Computed values

The (11-20) surface of NiAl3 (R-3m) (7.0 Å film) was studied in vdW-DF-cx, where its workfunction equals 4.06 eV.

Within r2SCAN meta-GGA, RuNiGe2 (No. 26) (remark: doubtful) is found to have a density of states within about 0.2 eV of the Fermi energy of 0.172 states/eV per atom.

The (010) surface of ZrTiSi2 (P21/m) (7.3 Å film) was studied in DFT-LDA, where its workfunction equals 3.96 eV.

The (100) surface of R-Nb2O5 (C2/m) (19.3 Å film) was studied in DFT-LDA, where its computed smallest direct gap equals 1.888 eV. In experiments on bulk Nb2O5 (orthorhombic, Pbam), the band gap is 3.5 eV.

Within DFT (PBE), V_Mo^0 in WMoN2 (No. 25) (32 atoms/cell) is found to have a density of states within about 0.4 eV of the Fermi energy of 0.462 states/eV per atom.

a Zr4CrN5(010) slab (No. 71) (6.8 Å thick film) was studied in DFT (PBEsol), where its mean distance to the closest neighbouring atom equals 2.177 angstrom, its z_max − z_min of the slab's atomic positions equals 4.686 angstrom and its minimum interatomic distance equals 2.108 angstrom.

Within DFT (PBEsol), a FeB-type titanium monosilicide(100) slab (No. 62) (16.3 Å thick film) (remark: doubtful: it includes the strain energy of another functional's geometry) is found to have a surface energy of 2.56 J m⁻².

Within HSE06 hybrid DFT, the (110) facet of nantokite (copper(I) chloride) (9.4 Å thick film) is found to have a computed Eg of 2.75 eV. Experiment gives bulk CuCl (F-43m) a band gap of 3.4 eV (direct).

Within DFT (PBE), Ga_Al (site 2 of 3) in D023 zirconium trialuminide (No. 139) (8.33% Ga doping) is found to have a density of states within about 0.4 eV of the Fermi energy of 0.289 states/eV per atom.

Si5C3Ge2 (No. 8) was studied in DFT-LDA, where its density of states within about 0.4 eV of the Fermi energy equals 0.109 states/eV per atom.

LaSO (No. 64) was studied in MACE-MPA-0+D3(BJ) (machine-learned potential), where its volume equals 19.1 Å3/atom. Measurements on LaSO (Cmce) find a volume of 19.43 Å³/atom (diffraction).

A nanosheet of CdSnGe2Te2 (No. 160) (thickness 1 layer) was studied in PBE+D3(BJ), where its formation energy from the elements equals 0.10 eV per atom.

Within r2SCAN meta-GGA, V_La^0 in LaIr3Ge2 (No. 191) (36-atom cell, chemical potentials of the pure elements) is found to have an E_f of 4.63 eV.

Within DFT (PBE), V_N^0 (next to 6 Zr) in TiZr2N3 (No. 164) (24 atoms/cell) is found to have a density of states within about 0.4 eV of the Fermi energy of 0.407 states/eV per atom.

Within DFT (PBE), a Sc2InN3(001) slab (No. 71) (14.5 Å thick film) is found to have a surface energy of 2.52 J m⁻².

Within DFT (PBEsol), TaWMo (No. 42) is found to have a density of states within about 0.2 eV of the Fermi energy of 0.491 states/eV per atom and a mean magnitude of the group velocity on the Fermi surface of 7.472 10⁵ m/s.

A sheet of ScGe2SbSe5 was studied in DFT (PBEsol) (remark: doubtful), where its IP equals 6.21 eV.

Within DFT-LDA, the (001) surface of Al (Fm-3m) (10.0 Å film) (remark: doubtful) is found to have a density of states within about 0.2 eV of the Fermi energy of 0.430 states/eV per atom.

A Rb substitutional on K in KNi₂Se₂ (I4/mmm) (site fraction 1/5) was studied in DFT (PBEsol), where its density of states within about 0.4 eV of the Fermi energy equals 1.051 states/eV per atom.

a Li2AuAlAs2(11-20) slab (No. 160) (4.3 Å thick film) was studied in MACE-MPA-0 (machine-learned potential), where its surface energy equals 0.32 J m⁻².

Within DFT-LDA, the (010) surface of In2GaSb3 (Imm2) (6.8 Å film) is found to have a workfunction of 4.76 eV.

a TiPdGe(10-10) slab (No. 189) (9.6 Å thick film) was studied in DFT (PBEsol) (remark: doubtful: it includes the strain energy of another functional's geometry), where its surface energy equals 2.00 J m⁻².

a ZrTa2C3(10-10) slab (No. 164) (5.5 Å thick film) was studied in WC, where its workfunction equals 4.19 eV.

SiGeCOS (Cc) was studied in DFT-LDA (remark: doubtful), where its electron effective mass m* equals 0.63 mₑ.

CuTi2S4 (No. 141) was studied in DFT-LDA (remark: doubtful), where its density of states within about 0.4 eV of the Fermi energy equals 0.476 states/eV per atom.

Within r2SCAN meta-GGA, V_In^0 (site 3 of 5) in In5GaP6 (No. 156) (36-atom cell, chemical potentials of the pure elements) (remark: doubtful: it includes the strain energy of another functional's geometry) is found to have an E_f of 4.65 eV.

SiTeS (I212121) was studied in PW91, where its volume equals 29.4 Å3/atom.

Within PBE+D3(BJ), an alpha-cristobalite silica(001) slab (No. 92) (5.3 Å thick film) is found to have an IP of 7.72 eV. As measured, SiO2 (amorphous) has an ionisation energy of 9.4 eV.

Within r2SCAN meta-GGA, a LiPd2Cu(110) slab (No. 225) (8.5 Å thick film) (remark: doubtful: it includes the strain energy of another functional's geometry) is found to have a surface energy of 1.33 J m⁻².

Cd2Zn3Te5 (No. 119) was studied in RPBE (remark: doubtful: it includes the strain energy of another functional's geometry), where its formation energy from the elements equals -0.46 eV per atom.

a cadmium selenide(110) slab (No. 225) (8.0 Å thick film) was studied in DFT (PBE) (remark: doubtful: it includes the strain energy of another functional's geometry), where its surface energy equals 0.37 J m⁻².

Within PBE+D3(BJ), a nanosheet of 1T-tantalum disulfide (N = 3 layers) is found to have a mean distance to the closest neighbouring atom of 2.467 angstrom, a height difference Δz between the highest and lowest atoms of 14.67 angstrom and a mean interlayer distance of 5.788 angstrom.